First-principles data

| formula | space group | theory | remark | result | lab value |
|---|---|---|---|---|---|
| intermetallic Ca2LaPd2 | P21/m | DFT (r2SCAN) | - | density of states at the Fermi level 0.57 per eV per atom | - |
| nickel rhodium germanide NiRh3Ge4 | Pm | DFT (r2SCAN) | - | ΔEf -0.49 eV per atom | - |
| Sr3Mg2Zn4 | C2/m | DFT (r2SCAN) | - | ε2^inter(3 eV) 4.2; ε2^inter(5 eV) 3.0 | - |
| silver magnesium fluoride Ag6MgF8 | R-3 | DFT (r2SCAN) | - | effective mass of electrons 0.52 m_0 | - |
| lanthanum platinum copper boride La2Pt6CuB | R-3m | DFT (r2SCAN) | - | atomic volume 18.3 Å^3/atom | - |
| intermetallic Zr3NiCu2 | Cmmm | DFT (r2SCAN) | metallic, and in good metals electrons carry most of the heat | Pugh's ratio B/G 3.76; longitudinal sound velocity 4.81 km/s; transverse elastic wave velocity vt 2.13 km/s; average sound velocity 2.40 km/s; θ_Debye 278 K; glass limit of κ_lat 0.76 W/m·K | - |
| intermetallic La5Ag2 | C2/c | DFT (r2SCAN) | - | La 5d electron count per atom (filled states) 2.3; EF-referenced center of mass of the occupied La 5d partial DOS -1.09 eV; La 4f electron count per atom (filled states) 0.1; EF-referenced center of mass of the occupied La 4f partial DOS -1.02 eV; Ag 4d electron count per atom (filled states) 9.6; EF-referenced center of mass of the occupied Ag 4d partial DOS -5.28 eV | - |
| yttrium sulfofluoride | P63/mmc | hybrid DFT (HSE06) | - | theoretical minimum direct band gap 4.36 eV; theoretical SOC-corrected band gap 3.55 eV | - |
| intermetallic RhAuAl2 | Cm | DFT (r2SCAN) | - | ratio of absorption cross-section to particle volume for a small sphere suspended in water at wavelengths of 400 to 700 nm 13 μm²/μm³; ratio of absorption cross-section to particle volume for a small sphere suspended in water at wavelengths of 700 to 1350 nm 5.2 μm²/μm³ | - |
| Pd2Pt8Sb | C2/m | DFT (r2SCAN) | - | theoretical energy gap 0.00 eV | - |
| intermetallic Rh4AgZn5 | P4/mmm | DFT (r2SCAN) | - | color coordinate L* 79; CIELAB a* (+ red, − green) -2; b* value 2; C* (CIELAB color) 2 | - |
| Rb2KHg2Cl7 | I4/mmm | r2SCAN+rVV10 | - | electron effective mass in the ab plane 0.32 m_0; me*[001] 1.6 m_0 | - |
| Tl2BiP2S7 | C2/c | r2SCAN+rVV10 | - | Vzz at the Bi nucleus -11.2 ×10²¹ V/m²; asymmetry parameter η of the Bi EFG tensor 0.45; magnitude of the Bi quadrupole coupling constant 114 MHz; highest ν_NQR(Bi) 18.8 MHz | - |
| AgAu3S2 | R-3m | r2SCAN+rVV10 shifted to the HSE06 gap | - | long-wavelength refractive index 2.82; optical permittivity ε_opt 7.93; refractive index at a wavelength of 589 nm 3.18; zero-frequency electronic birefringence Δn(0) 0.236; optical birefringence at 589 nm 0.383; photon energy hν at the 1 per micron onset of direct absorption 2.37 eV | - |
| intermetallic Fe2RuIr6 | P-1 | DFT (r2SCAN) | - | net magnetization 0.00 μB per atom | - |
| gold indium telluride AuInTe2 | P-1 | r2SCAN+rVV10 | - | hole mass 22° off [111] 0.30 m_0; hole mass 24° off [10−1] 1.3 m_0; hole mass 10° off [1−11] 2.4 m_0 | - |
| titanium nickel aluminum oxide Ti3NiAl2O | Fd-3m | DFT (r2SCAN) | - | atomic volume 12.9 Å^3/atom | volume 13.16 Å³/atom (diffraction) |
| MnNiRhIn | F-43m | DFT (r2SCAN) | - | ħω_p (intraband, unscreened) 5.67 eV; lowest-energy plasmon 13.48 eV; plasmonic quality factor −ε1/ε2 at 633 nm 0.17; absorptance averaged over the solar spectrum in the opaque limit 43 %; visible light transmittance of a 10 nm film 33 %; average interband ε₂ between 800 and 2500 nm 17 | - |
| Cs2PoBr2Cl4 | I4/mmm | r2SCAN+rVV10 | - | effective mass of electrons 0.57 m_0 | - |
| magnesium cobalt silicide Mg3Co3Si8 | F-43m | DFT (r2SCAN) | - | ratio of absorption cross-section to particle volume for a small sphere suspended in water at wavelengths of 400 to 700 nm 9.2 μm²/μm³; ratio of absorption cross-section to particle volume for a small sphere suspended in water at wavelengths of 700 to 1350 nm 3.6 μm²/μm³ | - |
| manganese indium zirconium selenide MnIn2Zr2Se6 | C2/m | r2SCAN+rVV10 | - | electron effective mass in a direction tilted 2 degrees from the a axis 0.41 m_0; conduction-band effective mass along b 1.5 m_0; me* at 2° from the ab-plane normal 2.3 m_0 | - |
| lead cadmium oxide PbCd4O5 | I4/m | r2SCAN shifted to the HSE06 gap + SOC | - | long-wavelength refractive index 2.53; optical permittivity ε_opt 6.39; refractive index at a wavelength of 589 nm 2.96; zero-frequency electronic birefringence Δn(0) 0.082; optical birefringence at 589 nm 0.462; photon energy hν at the 1 per micron onset of direct absorption 2.33 eV | - |
| intermetallic Sr2PdIn2 | C2/m | DFT (r2SCAN) | - | ΔEf -0.63 eV per atom | - |
| Fe4CoPt3 | I4/mmm | DFT (r2SCAN) | - | real dielectric function ε1(633 nm) 0.21; absorptive part ε2 of the complex permittivity for 633 nm light 26 | - |
| Fe6Ge2P | P-62m | DFT (r2SCAN) | - | ρ_calc 7.88 g/cm^3 | - |
| Cu2CoSiS4 | I-42m | DFT (r2SCAN) | - | slope of Eg versus pressure -15.2 meV/GPa; theoretical change in band gap per unit volumetric strain 1.35 eV; theoretical change in the smallest direct energy gap per unit volumetric strain 0.40 eV; normalized volume derivative of the magnetic moment, (V/M)(dM/dV) 0.21; hydrostatic bulk modulus 88.5 GPa | - |
| intermetallic Ba2Zn3 | Cmce | DFT (r2SCAN) | - | resistivity–mean free path product along the worst axis 29.7 ×10⁻¹⁶ Ω m² | - |
| AgGaP2S6 | C2 | r2SCAN+rVV10 | - | C44 6.8 GPa; C55 7.6 GPa; C66 36.0 GPa; C15 1.0 GPa; C25 -1.4 GPa; C35 -0.3 GPa | - |
| intermetallic V4FeNi5 | P4/mmm | DFT (r2SCAN) | - | net magnetization 0.00 μB per atom | - |
| rubidium yttrium actinium oxide Rb4YAc3O8 | R-3m | DFT (r2SCAN) | - | effective mass of electrons 0.43 m_0 | - |
| Na4RaBr6 | Cmcm | r2SCAN+rVV10 | - | E above hull 26 meV atom⁻¹; atomization energy per atom 3.34 eV per atom; ρ_calc 4.16 g/cm^3; formation energy with SOC -1.965 eV per atom | - |
| Pa2CCl2 | R-3m | hybrid DFT (HSE06) | - | theoretical SOC-corrected band gap 0.00 eV | - |